Simulation summary

Crystal	Symmetry	Functional	Result	expt.
CuTlInGa<sub>3</sub>	P4/nmm, no. 129	linear response in r2SCAN	electron-phonon coupling strength 0.88	-
In<sub>2</sub>GaAsSe<sub>3</sub>	P3m1, no. 156	HSE06+D3	magnetic moment 0.0 Bohr magnetons per atom	-
NaAsS2	P21/c	HSE06	calculated min. direct gap 2.22 eV	band gap = 2.23 eV
BaCaNI	R-3m, no. 166	HSE06	calculated min. direct gap 2.25 eV	-